First-principles data

* NbAs [P6_3/mmc]: PET-OMAD-S (machine-learned potential) bulk modulus 152 GPa [expt.: NbAs (tetragonal, I41md): bulk modulus 180 GPa (high-pressure XRD)]
* LuAgF4 [R-3m]: SevenNet-0 (machine-learned potential) bulk modulus 71 GPa
* β-brass (CuZn) [Pm-3m]: CHGNet 0.3.0 (machine-learned potential) bulk modulus 97 GPa [expt.: bulk modulus 116.1 GPa (298 K, adiabatic, from single-crystal elastic constants, ultrasonic)]
* Zr3ScN [Cmcm]: PET-OMat-S (machine-learned potential) bulk modulus 99 GPa
* Cu2HgHfS4 [I-42m]: GGA-PBE bulk modulus 66 GPa
* Co3Ta2Si4 [P-3m1]: MACE-MPA-0 (machine-learned potential) bulk modulus 180 GPa
* Ga3P2As [P3m1]: GGA-PBEsol bulk modulus 80 GPa
* S [P3_221]: GGA-PBE (remark: doubtful: the cell is unstable against strain in DFT) bulk modulus 7 GPa [expt.: S (Fddd): bulk modulus 7.8 GPa (298 K)]
* CdYPd [P-62m]: GGA-PBEsol bulk modulus 93 GPa
* LiPb2ReO6 [Fm-3m]: GGA-PBEsol bulk modulus 108 GPa
* Ga4Al2PAs5 [Cm]: PET-OMat-S (machine-learned potential) bulk modulus 64 GPa
* YSb [P6_3/mmc]: r²SCAN bulk modulus 63 GPa [expt.: YSb (NaCl type, Fm-3m): bulk modulus 66 GPa]
* Cu3ZnO4 [Pm-3m]: SevenNet-l3i5 (machine-learned potential) bulk modulus 168 GPa
* AlB2-type YB2 [P6/mmm]: PET-MAD-S 1.6 (machine-learned potential) bulk modulus 138 GPa
* CdIn4As4Se [R3m]: MACE-MPA-0 (machine-learned potential) bulk modulus 50 GPa
* ZrSiSe [P4/nmm]: MACE-MPA-0 (machine-learned potential) bulk modulus 95 GPa [expt.: bulk modulus 80 GPa (tetragonal P4/nmm, 298 K, Birch-Murnaghan fit, B0' = 16, high-pressure synchrotron XRD)]
* In8N5As3 [Pm]: PET-OMat-S (machine-learned potential) bulk modulus 80 GPa
* CrNbO4 [Cmcm]: SevenNet-0 (machine-learned potential) bulk modulus 85 GPa [expt.: CrNbO4 (alloy, P42/mnm): bulk modulus 180 GPa]
* MnMoH [P3m1]: PET-OMat-S (machine-learned potential) bulk modulus 197 GPa
* LiSbSe2 [R-3m]: PET-MAD-S 1.6 (machine-learned potential) bulk modulus 39 GPa
* GeSi3 [P-4m2]: GGA-PBEsol bulk modulus 88 GPa
* SiSn [P-3m1]: GFN1-xTB (tight binding) bulk modulus 56 GPa
* LuBiAl2O6 [P4/mmm]: DFT-LDA bulk modulus 225 GPa
* Ba2GaNbO6 [Pmm2]: PET-OMAD-S (machine-learned potential) (remark: doubtful) bulk modulus 150 GPa
* Mg2ZrSnO6 [P4/mmm]: MACE-MPA-0 (machine-learned potential) bulk modulus 166 GPa
* ZrGeO4 [P21/m]: SevenNet-l3i5 (machine-learned potential) bulk modulus 89 GPa [expt.: ZrGeO4 (I41/a): bulk modulus 238 GPa (high-pressure angle-dispersive powder X-ray diffraction)]
* Al4P3As [R3m]: PET-OMAD-S (machine-learned potential) bulk modulus 79 GPa
* AlGaPSb [Pm]: MACE-MPA-0 (machine-learned potential) bulk modulus 66 GPa
* Zr4In2CN [P-3m1]: PET-OMat-S (machine-learned potential) bulk modulus 115 GPa
* fluorite-type PtAl2: GGA-PBE bulk modulus 130 GPa
* AlGa3N4 [Pm-3m]: SevenNet-0 (machine-learned potential) bulk modulus 287 GPa
* Zn5S2Se2Te [I-4m2]: PET-OMat-S (machine-learned potential) bulk modulus 57 GPa